| crystal | system | functional | conduction-band effective mass [m₀] | observed |
|---|---|---|---|---|
| 2H-ZnSe | -3% uniaxial strain along [11-20] | GLLB-SC | 0.12 | unstrained ZnSe (F-43m): electron mass = 0.17 m_e |